Calculated properties

- zincblende aluminum monophosphide (space group F-43m, cubic), (001) in-plane biaxial strain of -1%: GFN1-xTB (tight binding) V/N 21.3 Å3/atom
- orthorhombic Zn3Hg2SeTe4 (space group Imm2, orthorhombic): PET-MAD-S 1.6 (machine-learned potential) V/N 30.0 Å3/atom
- tetragonal WS3 (tungsten(VI) sulfide) (space group P4/nmm, tetragonal): GFN1-xTB (tight binding) (remark: doubtful: it relaxed to a cell whose proportions differ from the given one's by over 8%) V/N 26.9 Å3/atom
- MgCdGe2O4 (space group Pm): r2SCAN V/N 14.2 Å3/atom
- monoclinic HfGeSi2O8 (space group C2, monoclinic): MACE-MPA-0+D3(BJ) (machine-learned potential) V/N 16.0 Å3/atom
- SnSe2 (space group Fd-3m): PBE+D3 V/N 27.6 Å3/atom; vs measured: SnSe2 (P-3m1): volume = 25.73 Å³/atom (diffraction)
- Ga3PAs2 (space group P3m1): PBE V/N 22.8 Å3/atom
- cubic Al2BiLuO6 (space group Fm-3m, cubic): r2SCAN V/N 10.1 Å3/atom
- tetragonal FeSrO2 (space group P4/mmm, tetragonal), (001) in-plane biaxial strain of +2.4%: WC V/N 13.4 Å3/atom; vs measured: unstrained FeSrO2 (P4/mmm): volume = 13.84 Å³/atom (diffraction)
- monoclinic Pt6Ta5Ti (space group P2/m, monoclinic), 12 GPa: PBE V/N 15.6 Å3/atom
- orthorhombic Sn3HfO8 (space group Cmmm, orthorhombic): SevenNet-l3i5 (machine-learned potential) V/N 12.7 Å3/atom
- rhombohedral ReSTe (space group R3m, rhombohedral), 2 GPa: PBE+D3(BJ) V/N 19.2 Å3/atom; vs measured: ReSTe (F-43m) at ambient pressure: volume = 21.11 Å³/atom (296 K, diffraction)
- orthorhombic AlGaIn2Sb4 (space group Fmm2, orthorhombic), (001) in-plane biaxial strain of +1.5%: MACE-MPA-0+D3(BJ) (machine-learned potential) V/N 31.9 Å3/atom
- orthorhombic PtHfSi2 (space group Pmc21, orthorhombic), (010) in-plane biaxial strain of -3.6%: r2SCAN V/N 15.9 Å3/atom
- tetragonal RbGeBr2I (space group P4/mmm, tetragonal), 2 GPa: PBE V/N 34.0 Å3/atom
- CuPt-ordered Ga0.5Al0.5As: PBE+D3(BJ) V/N 23.2 Å3/atom
- cubic AlCo2Mo (space group Fm-3m, cubic): LDA V/N 12.0 Å3/atom
- SC16 GaAs (space group Pa-3), at 1.5 GPa: r2SCAN V/N 20.6 Å3/atom; vs measured: GaAs (F-43m) at ambient pressure: volume = 22.59 Å³/atom (diffraction)
- tetragonal Bi2O2Se (bismuth oxyselenide) (space group I4/mmm, tetragonal): PET-OMat-S (machine-learned potential) V/N 19.1 Å3/atom; vs measured: volume = 18.49 Å³/atom (diffraction)
- tetragonal Ti2PbCaO6 (space group P4mm, tetragonal): PBEsol V/N 12.0 Å3/atom
- monoclinic ordered Hf0.5Zr0.5O2 (space group Pc, monoclinic), +2.25% uniaxial strain parallel to [001]: PET-OMat-S (machine-learned potential) V/N 12.0 Å3/atom
- Ti3Si3N8 (space group P-6): PET-OMAD-S+D3(BJ) (machine-learned potential) V/N 11.9 Å3/atom
- trigonal ordered Sn0.5Ge0.5 (space group P3m1, trigonal), (0001) in-plane biaxial strain of -2.4%: GFN1-xTB (tight binding) V/N 27.8 Å3/atom
- orthorhombic NiCuF4 (space group Cmmm, orthorhombic), -1.5% uniaxial strain parallel to [100]: PET-OMat-S (machine-learned potential) (remark: doubtful: it relaxed to a cell whose proportions differ from the given one's by over 8%) V/N 11.5 Å3/atom
- trigonal Al3P2As (space group P3m1, trigonal), (0001) in-plane biaxial strain of +2.4%: PBE V/N 22.5 Å3/atom
- tetragonal NbTaS5 (space group I4mm, tetragonal): PBEsol V/N 33.6 Å3/atom
- Cr3Si-type PtTi3: CHGNet 0.3.0 (machine-learned potential) V/N 16.0 Å3/atom; vs measured: volume = 15.91 Å³/atom (diffraction)
- Zn2SeTe (space group P-4m2): PET-OMat-S+D3(BJ) (machine-learned potential) V/N 25.4 Å3/atom
- monoclinic Si (elemental silicon) (space group C2/m, monoclinic): modified Tersoff (force field) V/N 20.9 Å3/atom; vs measured: Si (Fd-3m): volume = 20.02 Å³/atom (diffraction)
- cubic Fe3Li2B (space group P4332, cubic): PBE V/N 11.0 Å3/atom
- monoclinic CoRu (space group C2/m, monoclinic): MACE-MPA-0 (machine-learned potential) V/N 12.3 Å3/atom
- orthorhombic Cr2MnAs2O10 (space group Fddd, orthorhombic): PBE+U V/N 11.9 Å3/atom